Within PET-OMat-S (machine-learned potential), SiFe₂Al (Fm3̄m, No. 225) is found to have an elastic constant C44 of 129.5 GPa, a Poisson's ratio (Hill average) of 0.267, a longitudinal speed of sound in a polycrystal of 7.530 km/s, a transverse speed of sound in a polycrystal of 4.243 km/s and an elastic Debye temperature of 632.0 K.
γ′-Fe₄C (Pm3̄m, No. 221) was studied in PBE, where its lattice constant a equals 3.760 Å, its density equals 7.353 g/cm³, its mean distance to the nearest neighbour equals 2.036 Å, its shortest distance from Fe to its first shell of neighbours equals 1.880 Å and its longest distance from Fe to its first shell of neighbours equals 2.659 Å.
Within PBEsol, Ba2ZrTiO6 (P4/mmm) is found to have a calculated band gap of 1.83 eV. In the lab, Ba2ZrTiO6 (alloy, Pm-3m) shows a band gap of 3.3 eV (diffuse reflectance).
Within PBEsol, B5NP4 (Cm) (-2% uniaxial strain along [010]) is found to have a mean electron effective mass of 0.39 electron masses.
Within PBEsol, AgAlSeS (I2₁2₁2₁, No. 24) is found to have a calculated band gap of 1.48 eV.
Within LDA, RuCo₄Si₁₀ (Immm, No. 71) (+0.75% biaxial strain in the (001) plane) is found to have a density of states within about 0.4 eV of the Fermi level of 0.430 states/eV per atom.
In4GaAlN6 (P3m1) was studied in PBEsol, where its bulk modulus equals 150 GPa.
Within PBE, Sr₂HfSnO₆ (P4/mmm, No. 123) is found to have a calculated smallest direct gap of 2.969 eV.